According to DFT-r2SCAN, Au3Be4Cd in No. 146 has a lattice parameter along the a axis of 6.594 Å and a c of 8.483 Å.
At the DFT-PBEsol level, AuInTe2 in R3m shows a lattice parameter along the a axis of 4.559 Å, a c of 21.93 Å, a D_calc of 7.155 g/cc, a ⟨dNN⟩ of 2.750 Å and a shortest nearest-neighbor distance of 2.667 Å.
At the DFT-PBE level, substitutional Bi on the Ti site (Bi(Ti)) in ordered Hf1.5Ti0.5N in No. 9 (substituted fraction x = 1/6) shows a lattice parameter along the a axis of 6.407 Å, a lattice parameter b of 11.00 Å, a c of 6.050 Å, an average distance from the dopant site to its 3 nearest neighbors of 2.605 Å and a ΔV_atom/V_atom of 1.960 %.
According to DFT-PBEsol, orthorhombic SnCd2O4 has a lattice parameter along the a axis of 5.578 Å, a lattice parameter b of 9.917 Å, a c of 3.199 Å, a D_calc of 7.649 g/cc, a ⟨dNN⟩ of 2.132 Å and a shortest nearest-neighbor distance of 2.059 Å. When it is measured, a = 5.546, b = 9.888, c = 3.193 Å (diffraction, on the paper's own axes).
At the DFT-PBE level, AuInSeTe in R3m shows a lattice parameter along the a axis of 4.537 Å, a c of 21.77 Å, a D_calc of 6.655 g/cc, a ⟨dNN⟩ of 2.718 Å and a shortest nearest-neighbor distance of 2.647 Å.
According to DFT-PBE, SnTiPb2O6 in No. 38 has a lattice parameter along the a axis of 3.999 Å, a lattice parameter b of 7.997 Å, a c of 8.693 Å, a D_calc of 8.088 g/cc, a ⟨dNN⟩ of 2.051 Å and a shortest nearest-neighbor distance of 1.771 Å.
According to DFT-PBEsol, BaPtSi3 in I4mm has a lattice parameter along the a axis of 4.391 Å and a c of 9.944 Å. Experimentally, it has a = 4.409, c = 10.013 Å (BaNiSn3 type).
According to DFT (LDA), InAg4Y in No. 216 has a lattice parameter along the a axis of 7.662 Å.
According to DFT-PBE, FePt3 in Pmmm has a lattice parameter along the a axis of 2.746 Å, a lattice parameter b of 3.884 Å, a c of 5.593 Å, a D_calc of 17.84 g/cc, a ⟨dNN⟩ of 2.716 Å and a mean nearest-neighbour (NN) distance of platinum for a coordination number of 12 of 2.769 Å. Measurements on FePt3 (isoferroplatinum, Pm-3m) find a density of 18.42 g/cm³ (calculated from X-ray cell).
According to DFT-PBE, substitutional Al on the Ge site (Al(Ge)) in Ge3Hf3N8 in No. 174 (substituted fraction x = 1/6) has a lattice parameter along the a axis of 8.581 Å, a c of 3.286 Å, an average distance from the dopant site to its 4 nearest neighbors of 1.911 Å and a ΔV_atom/V_atom of 0.237 %.
According to DFT-PBEsol, moncheite (PtTe2) has a lattice parameter along the a axis of 4.038 Å, a c of 5.119 Å, a D_calc of 10.35 g/cc, a ⟨dNN⟩ of 2.691 Å and a shortest nearest-neighbor distance of 2.691 Å. Experiment gives it a = 4.02, c = 5.22 Å (CdI2 type) and a density of 10.16 g/cm³ (moncheite).
At the DFT-r2SCAN level, In3P2As in No. 25 shows a lattice parameter along the a axis of 4.224 Å, a lattice parameter b of 12.67 Å and a c of 5.966 Å.